Computed values

Formula, Symmetry, System, Theory, Remark, Result, experiment
hcp Ag, -, -, DFT-HSE06, -, DOS near EF (about ±0.4 eV) 0.235 states/eV per atom, -
Cd4Hg2S3Se2Te, "C2, #5", at 2 GPa, DFT-r2SCAN, -, calculated electronic band gap 0.7 eV, -
ClCoO6Sr, "P312, #149", -, mTASK, -, average electron effective mass 1.87 m₀, -
CNb2Sb, "R-3m, #166", -, DFT-r2SCAN, -, room-temperature resistivity 47 micro-ohm cm, -
ordered AlP0.5Sb0.5, "Pmc21, #26", +1.2% [001] uniaxial strain, DFT-PBEsol, doubtful, ε∞ (isotropic average) 10.48; direction-averaged n(0) 3.237, -
ZrTaSi, P-62m, -, r2SCAN+D3(BJ)-ATM+SOC, -, formation energy from the elements -0.7 eV/atom, -
GaGeRu4Zn2, "P4/mmm, #123", -, DFT-PBEsol, -, formation energy from the elements -0.1 eV/atom, -
Fe2Nb, "I4/mmm, #139", -, PET-OMat-S (machine-learned potential), -, Voigt–Reuss–Hill shear modulus 56.73 GPa; polycrystalline Young's modulus (Hill) 152.9 GPa; Poisson's ratio (Voigt–Reuss–Hill average) 0.348; polycrystalline longitudinal sound velocity 5.429 km s⁻¹; S-wave velocity of the polycrystalline material 2.623 km s⁻¹; Debye temperature (elastic) 366.5 K, -
NaSbSe3, C2/m, -, DFT-r2SCAN, -, formation energy from the elements -0.5 eV/atom, -
NiTeW, "P3m1, #156", -, DFT-HSE06, -, calculated electronic band gap 0.0 eV, -
CuAu-ordered CuInS2, "P-4m2, #115", biaxially strained by -1% in the (001) plane, BEEF-vdW, without LO-TO splitting, highest optical phonon frequency at Γ 285 cm-1, unstrained CuInS2 (I-42d): highest zone-centre phonon = 328 cm⁻¹ (infrared spectroscopy)
Heusler Co2FeGe, -, +1.6% [111] uniaxial strain, DFT-r2SCAN, -, magnetic moment per atom 1.5 μB per atom, unstrained Co2FeGe (Fm-3m): net moment = 1.44 μB/atom